compound; symmetry; case; measured; theory; remark; result
MnFe6; C2/m; -; -; HSE06; "not the ground state; doubtful: it relaxed to a cell whose proportions differ from the given one's by over 8%"; "density of states within about 0.2 eV of the Fermi level 0.390 states/eV per atom; spin polarisation near the Fermi level -45.84 %; largest spin moment on one atom 3.972 μB"
BaAuP; P-6m2; +1.5% uniaxial strain along [0001]; -; HSE06; -; density of states within about 0.2 eV of the Fermi level 0.063 states/eV per atom
CdZn3O4; P-4m2; -; -; PBEsol; -; "reflectance at 589 nm 14.08 %; refractive index at 589 nm 2.053; extinction coefficient at 589 nm 0.487; refractive index at 193 nm 2.006; extinction coefficient at 193 nm 0.579; onset of strong absorption (10 per μm) 1.583 eV"
YMg2SbO6; R3; -; -; r2SCAN; -; volume 11.6 Å³ per atom
Pd9CoMn2; P4/mmm; -; -; PBEsol; -; "density of states within about 0.4 eV of the Fermi level 1.052 states/eV per atom; spin polarisation near the Fermi level -18.66 %; largest spin moment on one atom 3.819 μB"
Al5Rh2Ta; I4/mmm; -; -; BLYP; doubtful: it includes the strain energy of another functional's geometry; energy of formation -0.63 eV per atom
Sc3NiZn2; P-3m1; at 3 GPa; -; r2SCAN; -; "lattice constant a 4.574 Å; lattice constant c 5.623 Å; density 5.285 g/cm³; mean distance to the nearest neighbour 2.782 Å; shortest distance from Zn to its first shell of neighbours 2.784 Å; longest distance from Zn to its first shell of neighbours 3.271 Å"
HfCdN2; I41/amd; using the ZnHfN2 cell parameters; -; r2SCAN; -; "mean distance to the nearest neighbour 2.148 Å; mean distance from the Cd site to its 4 nearest neighbours 2.186 Å"
C18H10Cl2O2S2; P-1; -; volume 11.20 Å³/atom (130 K, diffraction); r2SCAN+D3(BJ); -; volume 11.0 Å³ per atom
In2Ga3P2Sb3; R3m; -; -; PET-MAD-S 1.6 (machine-learned potential); -; volume 27.6 Å³ per atom
CoWSi; F-43m; -; -; SevenNet-l3i5 (machine-learned potential); -; volume 14.3 Å³ per atom
Ca2ZnO3; Immm; -; -; rigid-ion Morse (force field); -; volume 12.2 Å³ per atom
lithium pertechnetate; Cmcm; using the LiMnO4 cell parameters; -; r2SCAN; -; "onset of strong absorption (10 per μm) 3.640 eV; reflectance at 589 nm 16.74 %; refractive index at 589 nm 2.385; extinction coefficient at 589 nm 0.000; refractive index at 193 nm 2.679; extinction coefficient at 193 nm 1.028"
alpha-quartz germanium dioxide; -; uniaxial [1-100] strain of +0.75%; unstrained GeO2 (P3121): volume 13.54 Å³/atom (298 K, diffraction); r2SCAN; -; volume 13.7 Å³ per atom
LaGaAsBi; C2221; at 1 GPa; -; PBEsol; -; density of states within about 0.2 eV of the Fermi level 0.091 states/eV per atom
Rh4Cr; I4/m; under biaxial strain of -3% in the (001) plane; -; MS-B86bl; -; "density of states within about 0.2 eV of the Fermi level 0.894 states/eV per atom; spin polarisation near the Fermi level 29.43 %; largest spin moment on one atom 2.410 μB"
PdCo9Fe2; P3m1; uniaxial [0001] strain of -2%; -; PBEsol; -; "lattice constant a 2.511 Å; lattice constant c 23.77 Å; density 9.579 g/cm³; mean distance to the nearest neighbour 2.420 Å; shortest distance from Pd to its first shell of neighbours 2.511 Å; longest distance from Pd to its first shell of neighbours 2.622 Å"
ordered Hg0.5Zn0.5S; P63mc; using the HgZnSe2 cell parameters; -; PET-OMat-S (machine-learned potential); -; "elastic constant C44 18.91 GPa; Poisson's ratio (Hill average) 0.203; longitudinal speed of sound in a polycrystal 3.221 km/s; transverse speed of sound in a polycrystal 1.966 km/s; elastic Debye temperature 215.2 K"
LuCu5; F-43m; -; -; r2SCAN-L; -; volume 14.1 Å³ per atom
ordered Hg0.4Cd0.6S0.6Se0.4; Imm2; -; -; vdW-DF2; doubtful: it includes the strain energy of another functional's geometry; energy of formation -0.59 eV per atom
SrTiIrGa; F-43m; -; -; SCAN; -; calculated band gap 0.60 eV
Hf3MgC; Pm-3m; -; -; PBEsol; -; energy of formation -0.33 eV per atom
ordered CdSnS0.5Te1.5; P4/mmm; -; -; PBEsol; -; "elastic constant C33 103.4 GPa; elastic constant C44 14.47 GPa; Poisson's ratio (Hill average) 0.317; longitudinal speed of sound in a polycrystal 3.564 km/s; transverse speed of sound in a polycrystal 1.844 km/s; elastic Debye temperature 204.8 K"
Sn2ZrS4Se2; C2/m; -; -; r2SCAN+D3(BJ); -; calculated band gap 0.54 eV